[PBEsol, at the ground state's structure] monoclinic GdTlK₂I₆ [C2]: estimated depth of the Ce³⁺ 5d level below the conduction band edge = 1.11 eV
[r2SCAN+rVV10] K16Si8TeSe7S16 [Cm]: calculated energy gap = 2.78 eV
[r²SCAN] rhombohedral FeMo₄Ta₅(112̄3) surface [R3̄m]: work function φ = 4.25 eV
[QSGW] hexagonal Ga(IO₃)₃ (gallium iodate) [P6₃]: minimum direct band gap (QSGW) = 7.03 eV; vs measured: band gap = 3.94 eV (powder, optical measurement)
[r²SCAN] cubic Ti₃AlN₄ [Pm3̄m], isolated O impurity: heat of solution of oxygen on the nitrogen sublattice = -4.54 eV, N-site substitutional solution enthalpy of O at solute saturation = 0.69 eV, change in supercell volume on replacing one nitrogen atom with oxygen = 1.0 Å³
[r²SCAN] tetragonal GaMn₃Cr₂(110) surface [P4/mmm], slab: large: H adsorption energy (r2SCAN) = -0.559 eV
[the study of adsorption in HSE06 (starting from r2SCAN's structures)] orthorhombic Rh₅Ni₅Th₂(011) surface [Pmmm]: DFT-HSE06 adsorption energy of atomic nitrogen = -0.38 eV, DFT-HSE06 adsorption energy of atomic oxygen = -1.53 eV, ΔΔE_ads(N − O) from HSE06 hybrid DFT = 1.152 eV
[HSE] tetragonal CuBa₂Ge₂O₇ [P4̄2₁m]: calculated energy gap = 3.95 eV
[PET-MAD, by classical dynamics] TiGe [Pnma], temperature: 1600: mean linear thermal expansion coefficient from 300 to 1600 K by molecular dynamics with a universal interatomic potential = 13.4 ×10⁻⁶ K⁻¹
[r2SCAN+rVV10] wurtzite magnesium sulphide [P6₃mc]: ΔHf = -1.65 eV per atom; vs measured: MgS (Fm-3m): formation enthalpy = -346 kJ/mol (298.15 K)
[r²SCAN] CuMgInTe3 [Cm], (51-2) surface: specific surface energy = 0.36 J m⁻²
[r²SCAN] rhombohedral Fe₃MnSc₂(011̄2) surface [R3̄m]: specific surface energy = 1.90 J m⁻²
[r²SCAN] tetragonal Mo₅Ta₇(112) surface [P4/mmm]: specific surface energy = 2.99 J m⁻²
[r²SCAN] cubic ZrTh₃₁ [Pm3̄m]: ΔHf = 0.01 eV per atom
[r²SCAN] orthorhombic CaBaGe [Pnma]: magnetic moment = 0.00 Bohr magnetons per atom
[r²SCAN] monoclinic Ni₃CoSi₄(010) surface [Pm] (remark: on the NiSi side of (010), with the saddle 0.47 eV below the gas): r2SCAN activation energy for NH₃ dissociation from the gas phase = 0.00 eV
[the study of doping limits (r2SCAN, against HSE06's band edges)] monoclinic WYN₃ [C2/c]: n-type doping limit below the conduction band minimum = -0.24 eV, p-type pinning energy relative to the VBM = 1.44 eV
[r²SCAN] tetragonal TaCu₆O₈(100) surface [I422]: specific surface energy = 0.53 J m⁻²
[r2SCAN+rVV10] SnSbTe3 [P21/m], (001) surface: work function φ = 4.98 eV
[HSE] monoclinic Sn₈O₄₀TeS₇ [C2], carriers: electrons: HSE06 conduction-band effective mass in the light-mass direction = 0.75 m_e, HSE06 electron effective mass along the heaviest direction = 1.10 m_e, assured conduction-band density of states effective mass at the HSE06 level = 0.87 m_e, n-type Fermi surface complexity factor Nv*K* from HSE06 = 0.9, assured electron Fermi-surface complexity factor Nv*K* at the HSE06 level = 0.9, HSE06 minimum direct CB1–CB2 splitting near the CBM = 1.2 eV
[r2SCANh] monoclinic BiAg₄₀Sb₇S₃₂ [Cm]: magnetic moment = 0.00 Bohr magnetons per atom
[r2SCAN+rVV10] Sc2Au2Sn [P4/mbm], (110) surface: specific surface energy = 1.48 J m⁻²
[HSE] orthorhombic Zn₂MgS₃ [Fdd2]: calculated direct band gap = 3.71 eV
[r²SCAN] tetragonal BeCu₂SiSe₄(101) surface [I4̄2m]: specific surface energy = 0.43 J m⁻²
[r²SCAN] rhombohedral Sc₈N₅ [R3̄m]: ρ_calc = 3.77 g/cm3, energy above the convex hull of competing phases = 28 meV/atom, atomisation energy per atom = 5.99 eV per atom, D(EF) = 0.48 per eV per atom
[r²SCAN] hexagonal In₂CaP₂(0001) surface [P6₃/mmc]: non-dissociative CH₄ adsorption energy with the r2SCAN functional = -0.13 eV
[r²SCAN] PtAg2Se [Cmcm]: ΔHf = -0.11 eV per atom
[HSE] CsTaB2O6 [Pmn21]: calculated direct band gap = 5.27 eV
[r²SCAN] orthorhombic Sn₆NiBa₂ [Amm2]: ρ_calc = 6.37 g/cm3, energy above the convex hull of competing phases = 103 meV/atom, atomisation energy per atom = 3.55 eV per atom, D(EF) = 0.44 per eV per atom
[the study of doping limits (r2SCAN+rVV10, against HSE06's band edges)] orthorhombic Be₂MgSe₃ [Cmc2₁]: p-type pinning energy relative to the VBM = -0.30 eV, n-type doping limit below the conduction band minimum = 1.32 eV, larger of the n-type and p-type doping limits = 1.32 eV
[r2SCAN+rVV10] trigonal CrCuAs₂S₆ [P3̄1c]: ρ_calc = 3.81 g/cm3, energy above the convex hull of competing phases = 164 meV/atom, atomisation energy per atom = 3.52 eV per atom
[HSEsol] AgZn2InTe4 [I-42m]: calculated direct band gap = 1.49 eV, ρ_calc = 5.92 g/cm3, energy above the convex hull of competing phases = 8 meV/atom